DFT results

Q: What does r²SCAN give for RbNaPb2Bi2 in P3m1?
A: The mean atomic volume is 38.3 Å³/atom.

Q: What does r²SCAN+rVV10 give for C₂H₈ClNOGe in P1̄ (at 4.5 GPa)?
A: The mean atomic volume is 8.6 Å³/atom.

Task: estimate the PET-OMAD-S (machine-learned potential) result for GaAl7N2As6 in Pm.
Answer: mean atomic volume 19.4 Å³/atom

Q: What does r²SCAN+rVV10 give for HfZr2VTe8 in C2/m?
A: The mean atomic volume is 29.6 Å³/atom.

Q: What does PET-MAD-S 1.6 (machine-learned potential) give for Sc₂W in I4/mmm?
A: The mean atomic volume is 20.7 Å³/atom.

Task: estimate the HSE06 result for Y₃GaO₆ in Cmc2₁ ((001) in-plane biaxial strain of -1%).
Answer: mean atomic volume 13.0 Å³/atom

Task: estimate the rMS-RPBEl result for L12 TiPt₃ (+1% strain applied along the [001] axis).
Answer: mean atomic volume 14.9 Å³/atom
Experiment gives unstrained TiPt3 (Pm-3m) a volume of 14.80 Å³/atom (diffraction).

Q: What does HSE06 give for anatase-type tin dioxide?
A: The mean atomic volume is 13.5 Å³/atom.
Experiment gives SnO2 (P42/mnm) a volume of 11.91 Å³/atom (diffraction).